Computed values

According to SOGGA, a CuRu(11-20) slab (P-6m2, hexagonal) (6.5 Å film) has a calculated VBM–CBM gap of 0.0 eV.
In experiments on Ag2GeS3 (Cmc21), the band gap is 1.98 eV (optical absorption edge). According to BEEF-vdW, Ag2GeS3 (Cc, monoclinic) has a calculated VBM–CBM gap of 0.6 eV.
At the HSE level, In8Pt6Si (R-3, rhombohedral) shows a calculated VBM–CBM gap of 0.0 eV.
According to mBEEF, SnCa4P (P4/mmm, tetragonal) has a calculated VBM–CBM gap of 0.0 eV.
According to PBEsol+DMFT, the (100) surface of MoAlSb (I4mm) (5.2 Å film) has a calculated VBM–CBM gap of 0.0 eV.
As measured, bulk V2Mg3O8 (Cmce) has an optical gap of 3.85 eV (fundamental absorption boundary, optical absorption). At the HSEsol level, a V2Mg3O8(0001) slab (R-3m, rhombohedral) (13.7 Å film) shows a calculated VBM–CBM gap of 2.8 eV.
According to r²SCAN, a Nb5Ta4Ti(110) slab (P4/mmm, tetragonal) (9.3 Å film) has a calculated VBM–CBM gap of 0.0 eV.
According to HSE, a (100) film of BaSrAu4 (about 7 Å thick ({11-20} on the underlying hexagonal axes), with Ag for the outermost Au) has a calculated VBM–CBM gap of 0.0 eV.
At the GGA-PBEsol level, the (0001) surface of VIr3 (P63/mmc) (8.6 Å film) shows a calculated VBM–CBM gap of 0.0 eV.
At the TASK level, Mg3Hf2TiN6 (C2/m) shows a calculated VBM–CBM gap of 1.5 eV.
According to HSE, the (100) surface of Si4CGe3 (I-42m) (10.5 Å film) has a calculated VBM–CBM gap of 0.5 eV.
In the lab, In2O3 (R-3c) shows a band gap of 3.0 eV (corundum type, approximate). According to TPSS, corundum-type In2O3 has a calculated VBM–CBM gap of 1.3 eV.
Experiment gives bulk InNi2U (MnCu2Al type, Fm-3m) a band gap of 0 eV (a metal, no gap). At the LDA+SOC level, an InNi2U(110) slab (Fm-3m, cubic) (4.5 Å film) shows a calculated VBM–CBM gap of 0.0 eV.
At the HSE03 level, Tl2HfBr2I4 (C2/m) shows a calculated VBM–CBM gap of 2.9 eV.
At the r2SCAN+D3(BJ)+SOC level, an AlGa5Mg6(001) slab (Immm, orthorhombic) (19.2 Å film) shows a calculated VBM–CBM gap of 0.0 eV.
According to GGA-PBEsol, a Bi2NiAu(10-10) slab (P-3m1, trigonal) (15.0 Å film) has a calculated VBM–CBM gap of 0.0 eV.
In experiments on bulk Ta2CuO6 (phase not stated), the band gap is 2.4 eV. At the HSE level, a Ta2CuO6(100) slab (Imm2, orthorhombic) (5.7 Å film) shows a calculated VBM–CBM gap of 2.8 eV.
At the LDA level, TlBa2PCl2 (P-6m2, hexagonal) shows a calculated VBM–CBM gap of 0.5 eV.
According to HISS+SOC, the (010) surface of Hf2RuPdBi2 (I-42d) (9.0 Å film) has a calculated VBM–CBM gap of 0.2 eV.
At the HSE level, a PdSrSi(001) slab (P2_13, cubic) (13.0 Å film) shows a calculated VBM–CBM gap of 0.0 eV.
At the LDA level, a CuScSSe(110) slab (C2/m, monoclinic) (10.7 Å film) shows a calculated VBM–CBM gap of 1.2 eV.
According to GGA-PBEsol, a PtMnF6(10-10) slab (R-3, rhombohedral) (7.6 Å film) (remark: not the ground state) has a calculated VBM–CBM gap of 0.0 eV.
At the GGA-PBEsol level, an AlGaPdLa(11-20) slab (R3m, rhombohedral) (8.5 Å film) shows a calculated VBM–CBM gap of 0.0 eV.
In the lab, bulk CeSi2 (I41/amd) shows a band gap of 0 eV (a metal, no gap). According to HSE, a CeSi2(110) slab (I4_1/amd, tetragonal) (8.6 Å film) has a calculated VBM–CBM gap of 0.0 eV.